Calculated properties

ZnSc2O4 in Fd-3m by r2SCAN0 => calculated smallest direct band-gap energy Eg,dir 6.10 eV, ρ_calc 4.43 g/cc, energy relative to the most stable decomposition products 38 meV atom⁻¹
SrCdHf2O6 in R-3, (0001) surface, slab: large by the study of adsorption in HSE06+D4 (starting from r2SCAN's structures) => F adsorption energy (HSE06+D4) 2.26 eV
Sc4Se3Sn in #129 by r2SCAN+rVV10 => ρ_calc 5.18 g/cc, E_coh per atom 5.06 eV per atom, density of states at the Fermi level 0.493 per eV per atom
KPtIn in P21/c by r2SCAN+rVV10 => bulk modulus B0 18 GPa
GeTe2 in P63mc, (10-13) surface by r2SCAN+rVV10 (remark: perhaps lowered by a distortion) => surface energy σ 0.20 J m⁻²
Al2BeSi3ThY in #186 by r²SCAN => ρ_calc 4.97 g/cc, energy relative to the most stable decomposition products 35 meV atom⁻¹, E_coh per atom 4.87 eV per atom, density of states at the Fermi level 0.37 per eV per atom
CuGa2LiO4 in #7 by HSE06 => calculated smallest direct band-gap energy Eg,dir 1.71 eV, calculated band gap with SOC 1.61 eV
Te5Tl3Zr4 in #187, (0001)-oriented surface, another cut of the same face by r2SCAN+rVV10 => surface energy σ 0.45 J m⁻²
AsCu2NaSe4 in #121 by r2SCAN+rVV10 => ρ_calc 4.85 g/cc, energy relative to the most stable decomposition products 53 meV atom⁻¹, E_coh per atom 3.27 eV per atom
Os2ScV in #225 by r²SCAN => net magnetic moment μ 0.00 μ_B/atom
scandium vanadate (ScVO4) in #62 by r2SCAN+rVV10 => cell volume per atom 13.0 Å³ per atom; vs experiment: ScVO4 (I41/amd): volume 11.79 Å³/atom (296 K, diffraction)
LiInSe2 in Pna21 by r2SCAN+rVV10 => hydrogenic donor binding energy 58.44 meV, hydrogenic donor radius 15.3 Å, ε_static (point-charge screening) 8.1
orthorhombic antiperovskite Ba3OSi by r²SCAN => cell volume per atom 30.9 Å³ per atom
TlZr2AsSe2 in P-3m1 by r2SCAN+rVV10 => net magnetic moment μ 0.00 μ_B/atom
B2Ga2Mn5 in #64 by r²SCAN => calculated band gap Eg 0.00 eV
Ba2CuP in #194 by r2SCAN+rVV10 => E_form -0.68 eV per atom
NaCl-type yttrium monoselenide by r²SCAN => E_form -2.00 eV per atom
monoclinic arsenic triselenide by HSE06 => calculated band gap Eg 1.98 eV; vs experiment: band gap 1.8 eV
Li5AlO4 in Pbca by r²SCAN => net magnetic moment μ 0.00 μ_B/atom
aluminum tantalate (AlTaO4) in #12 by r²SCAN => ρ_calc 6.41 g/cc, energy relative to the most stable decomposition products 10 meV atom⁻¹, E_coh per atom 7.00 eV per atom; vs experiment: AlTaO4 (alumotantite, Pbcn): density 7.47 g/cm³
CdO2Tl2 in #166 by r²SCAN => high-frequency dielectric constant ε∞ (r2SCAN) 7.65
LuMgAlO4 in Pnma by r²SCAN => calculated band gap Eg 4.77 eV
NbSi2Ta3 in #65, (113)-oriented surface by r²SCAN => E_vac − EF 4.35 eV
NiTe3 in #164 by r2SCAN+rVV10 => cell volume per atom 24.7 Å³ per atom
AlBeGa4Ir6 in #4, (120)-oriented surface by r²SCAN => surface energy σ 2.01 J m⁻²
CsS6Ta2Ti in #189 by r²SCAN => shear modulus 18 GPa, tensile modulus 47 GPa
KMn2O12P3 in #148 by r2SCAN+U => ρ_calc 3.43 g/cc, energy relative to the most stable decomposition products -1 meV atom⁻¹
Cu3Te2Se in P-3m1, no spin by r²SCAN => E_form -0.12 eV per atom
AgCu3Te4Ti in #215, interstitial hydrogen atom by the study of a defect (r2SCAN, against HSE06's band edges) => ΔHf of the defect at EF = E_VBM + Eg/2 in its most favorable growth limit 1.81 eV, defect formation energy of the +1 hydrogen interstitial at the valence band edge with respect to gaseous H2 1.14 eV
Bi2Ge11Hf24O96Zr11 in #1 by r²SCAN => net magnetic moment μ 0.00 μ_B/atom
NiSb2Y in #129, (001)-oriented surface by RPBE => non-dissociative CO adsorption energy with the RPBE functional -0.10 eV
PbSe2Sr in #166 by r2SCAN+rVV10 => cell volume per atom 29.9 Å³ per atom